First-principles data

Crystal  Space group  Functional  V/N [A^3/atom]  expt.
orthorhombic GaZn2Ag  Imm2  DFT-r2SCAN  15.7  -
triclinic Pt5IrRh4  P-1  DFT-r2SCAN  14.5  -
monoclinic Zn5Co2Hf4  P2/m  DFT-r2SCAN  16.6  -
tetragonal MnHf2B2  P4/mbm  DFT-r2SCAN  12.3  -
tetragonal ordered SrCu2As1.5P0.5  P-4m2  DFT-r2SCAN  18.2  -
C12H12Cl2CoN2  P-1  r2SCAN+rVV10  10.7  -
hexagonal GeS (germanium monosulfide)  P6_3mc  r2SCAN+rVV10  23.5  GeS (Pnma): volume 20.48 Å³/atom (diffraction)
LiBaAlP2  C2/m  DFT-r2SCAN  22.3  -
triclinic MoAg2TlCl8  P-1  r2SCAN+U+rVV10  24.7  -
cubic Zn4WHf  F-43m  DFT-r2SCAN  14.7  -
hexagonal ZnZr6Sb2  P-62m  DFT-r2SCAN  22.0  -
Cs2BaInBi2  Pmc21  r2SCAN+rVV10  41.9  -
rhombohedral CrV3Ti2  R-3m  DFT-r2SCAN  14.7  -
orthorhombic Zn3CuZr3  Imm2  DFT-r2SCAN  17.7  -
cubic IrFeZrSc  F-43m  DFT-r2SCAN  16.6  -
monoclinic SnThLi2Se4  P2/m  r2SCAN+rVV10  24.6  -
triclinic C14H12Br4  P-1  r2SCAN+rVV10  12.0  volume 12.28 Å³/atom (100 K, diffraction)
monoclinic PuK2O2F4  C2/m  DFT-r2SCAN  16.2  -
Mg2Ag2Al  C2/c  DFT-r2SCAN  18.0  -
AcPdScSe3  P21/m  DFT-r2SCAN  23.7  -
Na2CrCl2F2  P-1  r2SCAN+U  18.3  -
Sr3Zn2Ga2  C2/m  DFT-r2SCAN  29.0  -
rhombohedral VLiNa2Cl6  R3  r2SCAN+U  22.1  -
orthorhombic AgPdMg4La2  Amm2  DFT-r2SCAN  24.6  -
monoclinic Cr2La2Ge2N  C2/m  DFT-r2SCAN  19.3  -
KNaNp2Br8  P-1  r2SCAN+U  37.0  -
K2TlScBr6  R3  r2SCAN+rVV10  35.3  -
orthorhombic VPaLiS4  Imma  DFT-r2SCAN  21.3  -
hexagonal Au3Cu2Ba  P6/mmm  DFT-r2SCAN  20.0  -
rhombohedral Pb4Ni3La4  R3  DFT-r2SCAN  26.5  -
tetragonal Au7AgCa2  P-4m2  DFT-r2SCAN  21.2  -
monoclinic SnRhLa4  C2/c  DFT-r2SCAN  31.8  -